First-principles data

compound  symmetry  system  theory  remark  calculated direct gap Eg,dir [eV]  experimental value
lanthanum yttrium sulfide (LaYS₃)  P3m1, #156  [0001] axis strained by +3.6%, remaining dimensions unchanged  LDA  -  2.215  unstrained LaYS3 (P21/m): band gap 2.0 eV (at an unstated temperature)
CsSb₂Se₄  P1̄, #2  -  r2SCAN  -  1.459  -
Ge2SnN4  Cc  -  PBE  -  0.995  -
BaSrP₄O₁₂  P2/m, #10  -  PBE0@PBE  -  7.907  -
Hf₂SnO₆  P3̄m1, #164  -  GW (G0W0 from PBEsol)  -  4.507  -
STO (SrTiO₃)  Amm2, #38  ε_biax = -2% in the (010) plane  PBE  -  2.474  unstrained SrTiO3 (cubic perovskite, Pm-3m): smallest direct gap 3.77 eV (single crystal, 300 K, spectroscopic ellipsometry)
hexagonal gallium(II) telluride  P6₃/mmc, #194  -  rev-vdW-DF2  doubtful: the gap is so narrow that the bands may be crossed or inverted  0.412  GaTe (P63/mmc): smallest direct gap 1.45 eV (film, optical transmission)
δ-H₃AlO₃  -  -  SCAN  -  6.405  -
hexagonal potassium antimonide  -  -  GW (G0W0 from PBE)  -  0.749  band gap 1.1 eV (hexagonal, Na3As type, n-type)
In₄P₃As  R3m, #160  under +2.25% shear between [11̄00] and [0001]  PBE+D3  -  0.411  -
MgZn₃Sn₂Si₂N₈  C2, #5  [100] axis strained by +2.4%, remaining dimensions unchanged  PBE+D3(BJ)  -  1.522  -
SiGe  Ama2, #40  -  HSE06@PBE  -  1.024  -
Cu2WS4  P-42m  +1.5% biaxial strain in the (001) plane  PBE0  -  3.307  -
anatase-type stannic oxide  I4₁/amd, #141  ε_biax = -3% in the (100) plane  GW (G0W0 from PBE)  -  4.073  unstrained SnO2 (rutile, P42/mnm): band gap 3.7 eV (0 K)
titanium orthosilicate (TiSiO₄)  F4̄3m, #216  keeping the ZrSiO₄ lattice  PBEsol  -  3.615  -
InNbO4  Cmmm  on the lattice of BiNbO4  HSEsol  -  2.987  -
InSbSe2Te  R3m  -1% biaxial strain in the (0001) plane  HSE06@PBE  doubtful: the step to a band edge, which was taken from another method's bands, may not hold here  0.468  -
MgGa₂GeN₄  I4̄, #82  -  PBEsol+D3(BJ)  -  1.955  -
germanium monosulfide (GeS)  R3m, #160  -2% [0001] uniaxial strain  PBEsol  -  0.208  unstrained GeS (Pnma): smallest direct gap 1.7 eV (single crystal, 20 K, photoreflectance)
Mo₃Se₅Te  -  atomically thin sheet  PBE0@PBE  -  2.451  -
YScGa₄N₆  Cm, #8  ε_biax = +1.6% in the (100) plane  B3LYP  -  4.332  -
cubic cesium lead trifluoride  -  +0.75% [001] uniaxial strain  HSE06  -  3.701  -
Ga2CS  R3m  -1% uniaxial strain along [0001]  PBE+D3(BJ)+SOC  -  1.189  -
SnSiO₄  Cc, #9  +1.2% [010] uniaxial strain  HSE06@PBE  -  5.089  -
W₂S₃Te  Imm2, #44  ε_biax = +1.6% in the (010) plane  optB88-vdW  -  0.493  -
Zn5S4Se  R3m  -  PBE+D3  -  1.457  -
zirconium triselenide (ZrSe₃)  P2₁/m, #11  [010] axis strained by +2%, remaining dimensions unchanged  rVV10  -  0.815  -
cubic gallium(III) nitride  -  +2.4% biaxial (110) strain at constant perpendicular cell length  GW (G0W0 from PBE)  -  2.368  unstrained GaN (zincblende, F-43m): band gap 3.23 eV (direct, modulated photoreflectance)
In₃Ga₂P₅  R3m, #160  ε_biax = -1.5% in the (0001) plane  PBEsol  -  0.633  -
Cs₂NaBiF₆  P4/mmm, #123  -  HSE06@PBE  -  4.442  -
Sr2ScNbO6  I4/m  +3% uniaxial strain along [100], other dimensions held  r2SCANh  -  4.197  -
HZO (HfZrO₄)  P4̄m2, #115  -  PBE0  -  6.753  -